- GaInPSb [Pmm2]: PW91 (remark: without LO-TO splitting) highest-frequency Γ mode without LO–TO splitting 290 cm-1
- TiSiC2 [P3m1]: SevenNet-0 (machine-learned potential) (remark: without LO-TO splitting) highest-frequency Γ mode without LO–TO splitting 817 cm-1
- WC-type MoN [P-6m2], -3% biaxial strain in the (10-10) plane: SevenNet-0 (machine-learned potential) (remark: without LO-TO splitting) highest-frequency Γ mode without LO–TO splitting 430 cm-1
- In3PSb2 [I-4m2], +1.5% biaxial strain in the (001) plane, other dimensions held: PET-MAD-S 1.6 (machine-learned potential) (remark: without LO-TO splitting) highest-frequency Γ mode without LO–TO splitting 264 cm-1
- C4Hf3Ti3 [P3m1]: PET-OMAD-S (machine-learned potential) (remark: without LO-TO splitting) highest-frequency Γ mode without LO–TO splitting 639 cm-1
- TiNbN2 [C2/m]: AM05 (remark: without LO-TO splitting) highest-frequency Γ mode without LO–TO splitting 597 cm-1
- WMo [R-3m]: PBEsol (remark: without LO-TO splitting) highest-frequency Γ mode without LO–TO splitting 229 cm-1
- wurtzite ZnSe [P63mc], -2% biaxial strain in the (0001) plane: PBE (remark: without LO-TO splitting) highest-frequency Γ mode without LO–TO splitting 209 cm-1 [lab value: unstrained ZnSe (zinc blende, F-43m): highest zone-centre phonon 205 cm⁻¹ (powder, 300 K, Raman scattering)]
- SrPbZr2S6 [Pmm2]: PET-MAD-S 1.6 (machine-learned potential) (remark: without LO-TO splitting) highest-frequency Γ mode without LO–TO splitting 412 cm-1
- Fe2TaW [Fm-3m]: PBEsol (remark: without LO-TO splitting) highest-frequency Γ mode without LO–TO splitting 209 cm-1
- GaAlAsSb [P3m1]: PBEsol (remark: without LO-TO splitting) highest-frequency Γ mode without LO–TO splitting 353 cm-1
- O3-CoNaO2 [R-3m]: PBEsol (remark: without LO-TO splitting) highest-frequency Γ mode without LO–TO splitting 577 cm-1 [lab value: highest zone-centre phonon 586 cm⁻¹ (powder, Raman scattering)]